Simulation summary

[DFT-PBEsol] SrPb2Te3 (Immm, orthorhombic): transverse speed of sound in a polycrystal = 1.778 km/s, elastic Debye temperature = 181.0 K
[MACE-MPA-0 (machine-learned potential)] Cr3Si-type V3Pt, under uniaxial strain of -3% in the [111] direction: volume = 13.7 Å³ per atom [observed: unstrained V3Pt (Pm-3n): volume 13.95 Å³/atom (diffraction)]
[LMBJ] beta-SnS, (010) in-plane biaxial strain of +1%: calculated smallest direct gap = 1.296 eV [observed: unstrained SnS (α, orthorhombic): smallest direct gap 1.3 eV]
[DFT-r2SCAN] CoAg2Ni6Cu6 (Fmm2, orthorhombic), pressurized to 4 GPa: density of states within about 0.4 eV of the Fermi level = 0.699 states/eV per atom, spin polarisation near the Fermi level = -57.14 %, largest spin moment on one atom = 1.924 μB
[HSE06+D3(BJ)] C3H5AuClN (P21/m, monoclinic), pressurized to 2 GPa: calculated band gap = 4.19 eV
[CHGNet 0.3.0 (machine-learned potential)] BaAl2NbO6 (I-42m, tetragonal), pressurized to 4 GPa: volume = 10.9 Å³ per atom
[DFT-PBEsol] Sb2SeO6 (Ccce, orthorhombic): density = 5.943 g/cm³, mean distance to the nearest neighbour = 1.924 Å, lattice constant a = 5.565 Å, lattice constant b = 15.04 Å, lattice constant c = 5.589 Å, mean distance from the Sb site to its 8 nearest neighbours = 2.433 Å
[DFT-HSE06] La4As2SSe2 (C2/m, monoclinic): density of states within about 0.2 eV of the Fermi level = 0.214 states/eV per atom
[rev-vdW-DF2] Nb2ReS3Se3 (Cm, monoclinic) (remark: doubtful: it includes the strain energy of another functional's geometry): energy of formation = -0.91 eV per atom
[PBEsol+D3(BJ)] C17H22B10 (P-1, triclinic), pressurized to 1 GPa (remark: doubtful): hole mass (harmonic mean over directions) = 3.564 m_e
[PBEsol+DMFT] Fe3Ir4Si (I4/mmm) (remark: not the ground state): largest lasting moment of a d shell in the paramagnet = 2.113 μB, largest instantaneous moment of a d shell = 2.530 μB
[DFT-PBEsol] MoSi2-type Ti2Pd (I4/mmm, tetragonal), +1.5% [100]/[001] shear strain: density of states within about 0.2 eV of the Fermi level = 0.621 states/eV per atom, mean Fermi velocity = 4.233 10⁵ m/s, energy relative to the unstrained cell = 0.948 meV/atom, shear stress = 1.369 GPa
[r2SCAN+D3(BJ)] C20H8Cl4N2 (P21/c, monoclinic), pressurized to 2 GPa: lowest optical phonon at the zone centre (negative if imaginary) = 33.33 cm⁻¹
[DFT-r2SCAN] Zr2Ti2Si3GeTe4 (Pm) (remark: doubtful: it includes the strain energy of another functional's geometry): energy relative to the Fmm2 order = 3.300 meV/atom
[PET-OMAD-S (machine-learned potential)] MoReTe4 (P-6m2, hexagonal) (remark: doubtful: it includes the strain energy of another functional's geometry): energy of formation = 0.02 eV per atom
[DFT-r2SCAN] ScZr2Au3Al3 (Amm2, orthorhombic): volume = 18.5 Å³ per atom
[HSEsol] LaPtGa2 (Cmmm, orthorhombic), (010) in-plane biaxial strain of -4.5%: calculated band gap = 0.00 eV
[BLYP] Tl2NbSCl5 (I4mm, tetragonal): calculated band gap = 1.71 eV
[DFT-HSE06] ordered Cd0.75Hg0.25S0.5Se0.5 (R-3m, rhombohedral): calculated band gap = 0.00 eV
[r2SCAN+SOC] Ti3MoC4 (R-3m): density of states within about 0.2 eV of the Fermi level = 0.262 states/eV per atom
[DFT (LDA)] KHF2 (R-3m, rhombohedral): energy of formation = -2.48 eV per atom [observed: KHF2 (I4/mcm): formation enthalpy -219.98 kcal/mol (298 K)]
[DFT-PBEsol] NbMoO5 (Amm2), at 2 GPa: density of states within about 0.2 eV of the Fermi level = 0.288 states/eV per atom, spin polarisation near the Fermi level = 19.66 %, largest spin moment on one atom = 0.439 μB
[DFT-PBEsol] LiIn2Se3I (Cm, monoclinic): energy of formation = -0.73 eV per atom
[DFT-HSE06] Cd2Ga2Sn3 (P-1, triclinic) (remark: doubtful: it includes the strain energy of another functional's geometry): energy relative to the P-1 order with 50% unlike pairs = -0.003 meV/atom